First-principles data

| compound | space group | system | functional | remark | volume per atom [Å³ per atom] | experiment |
|---|---|---|---|---|---|---|
| tetragonal GaTa2 | I4/mmm, no. 139 | - | vdW-DF | - | 18 | - |
| hexagonal Al5Co2 | P63/mmc, no. 194 | +1.6% equibiaxial strain in (11-20) | EAM (force field) | doubtful: the cells may differ in a second way, such as a distortion that only some of them made, so their differences needn't come from the stated change | 13 | unstrained Al5Co2 (P63/mmc): volume 13.67 Å³/atom (diffraction) |
| orthorhombic GaV3C | Cmcm, no. 63 | - | PBEsol | - | 12 | - |
| rhombohedral IrY6O12 | R-3, no. 148 | - | MACE-MPA-0 (machine-learned potential) | - | 14 | - |
| rhombohedral MoCs3O3Cl3 | R3, no. 146 | - | PBEsol | - | 27 | - |
| hexagonal Co4NbTa | P63mc, no. 186 | - | r2SCAN | - | 13 | - |
| orthorhombic Co3P2O8 | Cmce, no. 64 | - | r2SCAN | - | 10 | Co3P2O8 (P21/c): volume 12.29 Å³/atom (diffraction) |
| cubic Sn3Pu | Pm-3m, no. 221 | - | PBEsol | not the ground state | 24 | volume 24.81 Å³/atom (diffraction) |
| trigonal Zn6S2SeTe3 | P3m1, no. 156 | - | PET-OMat-S (machine-learned potential) | - | 25 | - |
| EuPdRuGe2 | I-4m2 | - | r2SCAN | - | 19 | - |
| cubic IrRe3 | Pm-3m, no. 221 | -1% equibiaxial strain in (001) | PET-OMat-S (machine-learned potential) | - | 15 | - |
| cubic Ir3V | Pm-3m, no. 221 | at 2 GPa | HSE06 | - | 14 | Ir3V (Pm-3m) at ambient pressure: volume 13.85 Å³/atom (diffraction) |
| RbInI4O12 | C2 | - | PBEsol | - | 17 | - |
| rhombohedral AlHgAg2Sc4 | R-3m, no. 166 | - | PET-OMat-S (machine-learned potential) | - | 21 | - |
| HfTaO4 | P4/nmm | - | SevenNet-0 (machine-learned potential) | - | 11 | - |
| tetragonal Sb4GaN4As | I-4m2, no. 119 | - | PET-MAD-S 1.6 (machine-learned potential) | - | 18 | - |
| rhombohedral AlInSc3N5 | R3m, no. 160 | -0.75% equibiaxial strain in (10-10) | PBEsol | - | 11 | - |
| CaB2O4 | Cccm | - | r2SCAN | - | 10 | CaB2O4 (Pccn): volume 10.35 Å³/atom (diffraction) |
| tetragonal HgMgGe2P4 | I-4, no. 82 | under uniaxial strain of +2.4% in the [001] direction | r2SCAN | - | 22 | - |
| orthorhombic PdPt2Ta | Pmmn, no. 59 | - | SevenNet-l3i5 (machine-learned potential) | - | 16 | - |
| NaCaIrH6 | P4/nmm | -0.8% biaxial strain in the (001) plane | MS-B86bl | - | 11 | - |
| Cu3PSe4 | Pmn21 | - | PBEsol | - | 20 | volume 20.39 Å³/atom (diffraction) |
| orthorhombic Pd2B | Pnnm, no. 58 | under uniaxial strain of -2.4% in the [010] direction | PET-OMat-S (machine-learned potential) | - | 13 | unstrained Pd2B (Pnnm): volume 12.47 Å³/atom (diffraction) |
| monoclinic Mo6NbTa2 | C2/m, no. 12 | - | PET-OMat-S (machine-learned potential) | - | 17 | - |